{"compound": "TiCo", "space_group": "Pnma", "method": "r²SCAN", "volume per atom [A^3/atom]": 13.0}
{"compound": "V6TeSe", "space_group": "P3", "system": "at a pressure of 3 GPa", "method": "PBEsol", "volume per atom [A^3/atom]": 13.3}
{"compound": "BaRh3Cd2", "space_group": "P6/mmm", "method": "r²SCAN+SOC", "volume per atom [A^3/atom]": 20.5}
{"compound": "ScO2", "space_group": "Fm-3m", "method": "MACE-MPA-0 (machine-learned potential)", "volume per atom [A^3/atom]": 11.3}
{"compound": "Ca3Fe2O5F2", "space_group": "I4/mmm", "method": "PBEsol", "remark": "doubtful", "volume per atom [A^3/atom]": 11.7}
{"compound": "Y2CoMnCSi2", "space_group": "Cm", "method": "r²SCAN", "volume per atom [A^3/atom]": 15.4}
{"compound": "PdSe", "space_group": "P6_3/mmc", "expt.": "PdSe (P42/mbc): volume = 19.50 Å³/atom (153 K, diffraction)", "method": "PBEsol", "volume per atom [A^3/atom]": 17.9}
{"compound": "Ca6Mg2CN", "space_group": "P4/mmm", "system": "at 1 GPa", "method": "HSE06", "volume per atom [A^3/atom]": 25.8}
{"compound": "Zr4Co4AlSn", "space_group": "C2/m", "method": "PBEsol", "volume per atom [A^3/atom]": 16.1}
{"compound": "TiV2NiSi2", "space_group": "R-3m", "method": "r²SCAN", "volume per atom [A^3/atom]": 15.5}
{"compound": "CaRu2BSi2", "space_group": "P4/mmm", "method": "PBEsol", "volume per atom [A^3/atom]": 14.7}
{"compound": "Sc4GeSe3", "space_group": "P2/c", "method": "PET-OMAD-S (machine-learned potential)", "volume per atom [A^3/atom]": 19.9}
{"compound": "Sc2CrNi9", "space_group": "P4/mmm", "system": "+0.5% [001] uniaxial strain", "method": "PET-OMat-S (machine-learned potential)", "volume per atom [A^3/atom]": 12.1}
{"compound": "MgZrGa6", "space_group": "C2/m", "system": "P4/mmm-type ordering", "method": "PET-OMAD-S (machine-learned potential)", "volume per atom [A^3/atom]": 16.9}
{"compound": "GeSiO4", "space_group": "I4_1md", "system": "-1.5% equibiaxial strain in (001)", "method": "PBEsol", "volume per atom [A^3/atom]": 8.4}
{"compound": "Ti3W5", "space_group": "Im-3m", "method": "HSE06", "volume per atom [A^3/atom]": 15.8}
{"compound": "Co4NiVS8", "space_group": "R3m", "system": "+1% equibiaxial strain in (0001)", "method": "PBEsol", "volume per atom [A^3/atom]": 14.3}
{"compound": "In9Al3O2", "space_group": "P-3m1", "method": "PBEsol", "volume per atom [A^3/atom]": 21.8}
{"compound": "CuGaO2", "space_group": "Pna21", "system": "-1.6% uniaxial strain along [001]", "expt.": "unstrained CuGaO2 (Pna21): volume = 11.90 Å³/atom (293 K, diffraction)", "method": "r²SCAN", "volume per atom [A^3/atom]": 11.8}
{"compound": "Ta4Sb2AsP", "space_group": "P-3m1", "method": "HSE06", "volume per atom [A^3/atom]": 19.2}
{"compound": "TiZr2Cu", "space_group": "P4mm", "method": "PET-MAD-S 1.6 (machine-learned potential)", "volume per atom [A^3/atom]": 18.7}
{"compound": "BeCdHgS3", "space_group": "P3m1", "method": "r²SCAN", "volume per atom [A^3/atom]": 21.8}
{"compound": "Cr2N", "space_group": "P4_2/mnm", "expt.": "Cr2N (P-31m): volume = 9.97 Å³/atom (diffraction)", "method": "PBEsol", "volume per atom [A^3/atom]": 9.5}
{"compound": "Hf2TeSH2Br2", "space_group": "Pm", "method": "SevenNet-l3i5+D3(BJ) (machine-learned potential)", "volume per atom [A^3/atom]": 18.7}
{"compound": "Zr4TiSe5", "space_group": "C2/m", "method": "SevenNet-0 (machine-learned potential)", "volume per atom [A^3/atom]": 21.4}
{"compound": "Ti4Ru2NiAl9", "space_group": "P4mm", "method": "HSE06", "volume per atom [A^3/atom]": 14.7}
{"compound": "RuTi3Al4", "space_group": "P4/mmm", "method": "HSE06", "volume per atom [A^3/atom]": 15.3}
{"compound": "Pt4Ni3PdAu4Ga4", "space_group": "I4mm", "method": "PBEsol", "volume per atom [A^3/atom]": 14.3}
{"compound": "ScAgSi2", "space_group": "P4/nmm", "method": "PET-OMat-S (machine-learned potential)", "volume per atom [A^3/atom]": 17.1}
{"compound": "Hg3TeSe2", "space_group": "Cmc21", "method": "r²SCAN", "volume per atom [A^3/atom]": 31.6}
{"compound": "Zr3TiTa2Ge4", "space_group": "Amm2", "method": "HSE06", "volume per atom [A^3/atom]": 17.7}
{"compound": "BaVSSe2", "space_group": "Amm2", "system": "spins ferromagnetic", "method": "PBEsol", "volume per atom [A^3/atom]": 23.0}